titanium trialuminide (TiAl3) (I4/mmm, No. 139), Na_Ti
functional: optB86b-vdW on r2SCAN geometries
remark: not checked against measurements
solution energy (against bulk Na and bulk Ti): 2.75 eV

Mo3Al (Pm-3n, No. 223), diffusion of interstitial Cl, rate-limiting transition state for 3D diffusion, Cl with 1 Al and 3 Mo neighbors
functional: DFT (r2SCAN)
remark: rough, from a coarse k-mesh
relaxation volume: 21.4 Å³

cyclo[CH2CH2CH2CH2CH2CH2]* → cyclo[CH2CH2CH2CH2CH2CH]* + H* on Mo(321)
functional: RPBE//rev-vdW-DF2
remark: the reactant is unbound in this method, so this means little
activation barrier from the adsorbed reactant: 0.77 eV

F-loss channel forming AlI2⁻ in DEA to gaseous AlFI2
functional: CCSD(T)//ωB97X-D3(BJ)
remark: not checked against measurements
thermochemical threshold energy at 0 K: 3.86 eV

low-density non-crystalline InGaZnO4 (mass density 5.53 g/cm³), O atom (neighbours Ga at 1.87 Å (which has 4 O), Ga at 2.04 Å (4 O), In at 2.16 Å (4 O); 1.81 Å from the defect) at an O vacancy (charge +2; the missing O was bonded to 3 In and 1 Ga; nearest metals Ga at 2.1 Å, In at 2.3 Å, In at 2.6 Å, In at 2.6 Å and Ga at 3.3 Å)
functional: HSE06 ΔSCF on r2SCAN geometries
remark: not checked against measurements; a learned potential made the glass; includes a lasting rearrangement of the glass; without the cell's charged background, about 0.2 eV higher per unit of positive charge
core-level O 1s binding-energy shift (relative to its element's mean in the defect-free film): 0.86 eV

MoO2F2···CH3OH reactant complex on the gas-phase addition pathway to Mo(OHCH2O)(OH)F2, spin singlet
functional: ωB97X-D3(BJ)
H-C distance (bond that the reaction breaks): 1.10 Å
H-C Mayer bond order (bond that the reaction breaks): 0.97
H-O distance (bond that the reaction forms): 2.77 Å
H-O Mayer bond order (bond that the reaction forms): 0.00
C-O distance (bond that the reaction forms): 3.05 Å
C-O Mayer bond order (bond that the reaction forms): 0.00

acid dissociation [Zr(C3H2O4)(OH)2(H2O)4] ⇌ [Zr(C3H2O4)(OH)3(H2O)]⁻ + H⁺ + 2 H2O in water, ligand, in any protonation state: malonate
functional: ωB97M-V/SMD//B3LYP-D4 with 12 explicit outer waters
remark: this method missed its lab check; the method's mean absolute error on like measurements is 1.6 log units
pKa at 25 °C: 5.8
standard Gibbs energy of reaction at 25 °C: 33.3 kJ/mol

amorphous Al2O3 surface bearing 7.2 OH groups per nm², reaction O-H* + AlMe3 → O-AlMe2* + CH4 (AlMe3 = trimethylaluminium) at a full inhibitor layer of (dimethylamino)trimethylsilane (bound by SiMe3(NMe2) + H* → SiC3H9* + C2H7N; 2.7 per nm²), less one molecule per cell,, supercell area of 1.11 nm²
functional: rev-vdW-DF2//r2SCAN+rVV10
remark: not checked against measurements; one patch of a glass that a learned potential made; the slab has a lower form
transition-state energy (relative to the separated reactants): -1.39 eV
activation barrier (from the adsorbed state): 0.18 eV
shift of the transition-state energy by the inhibitor (inhibited less uninhibited surface, each at its best site): -0.08 eV
reaction energy (from the separated reactants to the adsorbed products): -3.40 eV
reaction energy (from the separated reactants to the separated products): -3.16 eV

Ge–Si bond cleavage in GeHF2-SiH3 (a cluster model of SiGe) by OH⁻ in aqueous solution, with 3 extra explicit water molecules and 1 M etchant, via an associative route
functional: ωB97M-V/SMD//B3LYP-D4
remark: this method missed its lab check; the change with temperature is unreliable; rough, as its top isn't a saddle; ωB97M-V's barriers for Ge and SiGe are far above those from measured etch rates
Gibbs energy barrier at 80 °C (largest rise from the reactants or any minimum reached first): 131.3 kJ/mol
log10 of the Eyring rate per bond in s⁻¹ (80 °C, 1 mol/L of etchant): -6.6

fcc Ir(111) capped with a thin melt-quenched Ta layer, overlayer of 26 atoms/nm², configurational average (n = 2), 102 Å² surface supercell
functional: LAK + Boltzmann transport
remark: the same calculation in r2SCAN missed its lab check; a learned potential made the layer; so thin a layer can crystallize, which makes the result depend on the cell
diffuseness 1 - p of electron scattering (share of drift momentum lost, 0 if specular): 0.721
added resistivity times thickness per surface of a thick film: 4.27 μΩ cm nm

the gas-phase ion-pair formation e⁻ + TiCl(OH)3 → Ti(OH)3⁺ + Cl⁻ + e⁻
functional: r2SCAN-D4//ωB97X-D3(BJ)
remark: not checked against measurements
thermochemical threshold energy at 0 K: 8.06 eV

nickel monosilicide (NiSi) (Pnma, No. 62), Ge_Ni, rich conditions defined by equilibrium with the elemental solids or by vacancy formation energies falling to zero, other intermetallic or compound phases disregarded
functional: PBEsol on r2SCAN geometries
remark: not checked against measurements
solution energy (Ni-rich, Ge from bulk Ge): 3.38 eV
solution energy (Si-rich, Ge from bulk Ge): 2.19 eV

D022 Al3Hf(112) with a flat, clean surface, primitive surface cell
functional: DFT (r2SCAN)
relaxation of the top interlayer spacing (negative if it contracts): -1.0 %

decomposition of surface-bound WOCl to surface-bound WO and chlorine adatom on W(110)
functional: rev-vdW-DF2
W-Cl distance in the transition state (breaking bond): 3.41 Å
magnitude of the transition state's imaginary frequency (rigid slab): 3 cm-1
net Bader charge on the adsorbate in the transition state: -1.09 e
zero-point correction to the forward barrier: -0.01 eV

an intermediate of the gas-phase ligand exchange RhF6 + AlCl3 → RhClF5 + AlCl2F, quartet, whose only reacting bonds are the old Rh-F and the new Al-F
functional: PW6B95-D3(BJ)//ωB97X-D3(BJ)
remark: not checked against measurements
enthalpy at 298 K relative to the separated reactants: -231.2 kJ/mol

bixbyite indium sesquioxide, Mo_In, indium site having 6 oxygen neighbours, mean distance 2.19 Å, excess of spin-up over spin-down worth 0 μB at charge +3 and 1 μB at charge +2
functional: DD-r2SCAN
remark: such barriers missed their lab check, and real ones can be far lower
Marcus capture barrier (electron capture at charge +3): 0.12 eV

aqueous [Pd(NO3)(H2O)3]⁺, square planar, singlet, ligand bound by 1 O; ligand, in any protonation state: nitrate
functional: B3LYP-D4/C-PCM with no outer waters
bond length from Pd to the ligand's O: 2.009 Å
shortest bond length from Pd to water: 2.044 Å
longest bond length from Pd to water: 2.053 Å

p(2×2)-O/Ir(111) (0.25 ML, fcc hollow), I atom (bonded to Si, and to Ir of the surface) of intact adsorbed SiH2I2, coverage 0.98 × 10¹⁴ cm⁻²
functional: RPBE ΔSCF on r2SCAN+rVV10 geometries
remark: not checked against measurements; at best metastable, as a reacted form is lower
core-level I 3d5/2 binding-energy shift (relative to I bonded to Si in gaseous SiH2I2, after adding the adsorbate-free surface's work function): -1.63 eV

nickel monoaluminide (NiAl) (Pm-3m, No. 221), (301) face, unreconstructed stepped surface with Al-terminated (100) terraces, edge termination ranked second in stability by PBEsol at midpoint chemical potentials, minimum coordination number 6 (on Al), Al-enriched by 0.5 atoms per period vs. bulk and terraces
functional: r2SCAN+rVV10 on rescaled PBEsol geometries
remark: not checked against measurements
work function: 4.29 eV
measured: NiAl (Pm-3m): work function = 4.8 eV (single crystal, (110) face)

4-atom molybdenum nucleus on the clean TiN(100) surface, best structure from the search, no reaction with the substrate
functional: RPBE
remark: the same calculation in r2SCAN+rVV10 missed its lab check
binding energy per atom against isolated adatoms (positive if bound): 2.01 eV
energy to detach one atom as an isolated adatom: 3.41 eV
energy per atom relative to the bulk metal: 1.95 eV
binding energy per atom against free atoms (positive if bound): 3.70 eV
energy to split into adsorbed clusters of 2 and 2 atoms: 2.91 eV

oxygen vacancy near the a-Al2O3/a-In3GaZn2O8 interface, 6.7 Å into the amorphous In3GaZn2O8 from interface 2, total charge +2, reaction: H in the O vacancy + H on a nearby anion → the vacancy + H2
functional: HISS + transition-state theory with a kT/h prefactor
remark: one path at one site in one model; an end point may not be fully relaxed; the end differs between HSE06 and r2SCAN; not checked against measurements
log10 of the zero-point-corrected reverse rate per second (at 125 °C): 6.2
log10 of the zero-point-corrected reverse rate per second (at 400 °C): 9.2

Cl at the Σ5 (210)[001] symmetric tilt grain boundary in fcc Rh, substituting for Rh, 1.24 solute atoms per nm²
functional: LAK + Landauer transport
remark: the same calculation in r2SCAN missed its lab check on pure metals' clean boundaries; may not be converged
specific resistance added to the clean boundary's: 0.077 fΩ m²
specific resistance: 0.379 fΩ m²
mean electron reflection probability: 47.3 %
Landauer conductance per area: 1.249 ×10¹⁵ S/m²

neutral Li atom interacting with a neutral Te atom in vacuum, lowest-lying state found, measured from the free-atom dissociation limit
functional: scalar-relativistic ωB97M-V
remark: not checked against measurements
interaction energy (0.8 Å apart): 85.17 eV
interaction energy (0.9 Å apart): 54.40 eV
interaction energy (1 Å apart): 35.85 eV
interaction energy (1.1 Å apart): 24.25 eV
interaction energy (1.2 Å apart): 16.59 eV
interaction energy (1.3 Å apart): 11.25 eV

the reaction RuO3(OH)* → RuO3* + OH* on Ru/Si-terminated CsCl-type RuSi(110)
functional: RPBE//rev-vdW-DF2
remark: the surface itself rearranges; only an estimate, as no saddle converged; a reactant or product has no intact minimum
activation barrier from the adsorbed reactant: 0.89 eV

aqueous oxidation of the Si-Ge bond of Si(GeH3)(OH)2-GeH3 (a cluster model of SiGe) by peracetic acid with HF, microsolvated by 3 additional waters, 1 M etchant with its components preassociated, oxidation via a stepwise route
functional: LC-ωPBE-D3(BJ)/SMD//B3LYP-D4
remark: this method missed its lab check; ωB97M-V's barriers for Ge and SiGe are far above those from measured etch rates
Gibbs energy barrier at 25 °C (largest rise from the reactants or any minimum reached first): 97.2 kJ/mol
log10 of the Eyring rate per bond in s⁻¹ (25 °C, 1 mol/L of preassociated etchant): -4.2

InAl7N8 (Cm), interstitial Ta, an ordered alloy
functional: r2SCAN with HSE06 band edges
remark: a lower state may be missing; an unsure finite-size correction
zero phonon line (hole capture at charge +2): 2.62 eV
relaxation energy (hole capture at charge +2): 0.60 eV
mean phonon energy (hole capture at charge +2): 82 meV
lower bound on the Huang Rhys factor (hole capture at charge +2): 7.4
classical barrier to nonradiative capture (hole capture at charge +2): 1.67 eV
emission width at 300 K (hole capture at charge +2): 0.55 eV

F⁻ production by DEA to gas-phase CoF4 with CoF3 as the neutral fragment
functional: r2SCAN-D4//ωB97X-D3(BJ)
remark: not checked against measurements
thermochemical threshold energy at 0 K: -0.75 eV

densified vitreous SiO2, one HCl molecule
functional: transition-state theory on r2SCAN on r2SCAN+rVV10 geometries
remark: not checked against measurements; the glass is a bond-switching model; for the intact gas, which may also react with the glass; uncertain by an order of magnitude or more; a real film may be far more permeable; in some cells the top is approximate, as no saddle converged
log10 of the permeability in mol/(m s Pa) (dilute gas, 25 °C, median over 5 cells): -60.2
log10 of the permeability in mol/(m s Pa) (dilute gas, 200 °C, median over 5 cells): -43.9
log10 of the permeability in mol/(m s Pa) (dilute gas, 400 °C, median over 5 cells): -35.6
log10 of the permeability in mol/(m s Pa) (dilute gas, 900 °C, median over 5 cells): -27.1

NH2 on the bare (101) surface of anatase TiO2, molecularly adsorbed at 0.86 per nm²
functional: r2SCAN+rVV10
deformation energy of the surface: 0.17 eV
deformation energy of the adsorbate: 0.04 eV
interaction energy of the deformed adsorbate and surface: -1.33 eV
nonlocal dispersion term of the adsorption energy: -0.13 eV
zero-point energy change on adsorption: 0.11 eV
highest harmonic wavenumber of the adsorbate: 3533 cm-1

amorphous Y2O3, reaction Y-O + H2O → Y-OH + H-O of one molecule with one Y-O bond, at one 2.27 Å bond picked for a low product and as typical, with the attacked Y bonded to 7 O, and the leaving O to 4 Y at angles of 93°, 123° and 133° to the bond
functional: transition-state theory on r2SCAN+rVV10
remark: not checked against measurements; a learned potential made the glass; other bonds change too; the search is unsure in glasses with a metal; the attacked bond doesn't fully break; no tunnelling or back reaction
log10 of the rate constant in s⁻¹ (once the molecule is beside the bond, 400 °C): 10.1
log10 of the rate per bond in s⁻¹ (in equilibrium with the gas at 1 bar, 400 °C): -1.7
log10 of the rate constant in s⁻¹ (once the molecule is beside the bond, 900 °C): 11.5
log10 of the rate per bond in s⁻¹ (in equilibrium with the gas at 1 bar, 900 °C): 0.9

molecular O2 interstitial defect in amorphous InGaO (In/Ga = 2/1), n-type limit with EF at the CBM, vs. O2 gas
functional: HISS
remark: a learned potential made the glass; not checked against measurements, and a related check on crystals missed; without dispersion
standard deviation over sites beside voids of the formation energy (charge 0): 0.67 eV
standard deviation over sites beside voids of the formation energy (charge -1): 0.50 eV
standard deviation over sites beside voids of the formation energy (charge -2): 0.72 eV

polar orthorhombic Hf0.5Zr0.5O2 (space group Pca2₁), 0% biaxial strain relative to the polar phase's (001) plane, lowest-energy orientation for this phase, one Hf16Zr16O64 SQS cell
functional: DFT (LDA)
remark: not checked against measurements
shortest edge of the pseudocubic cell: 4.997 Å
middle edge of the pseudocubic cell: 5.014 Å
longest edge of the pseudocubic cell: 5.198 Å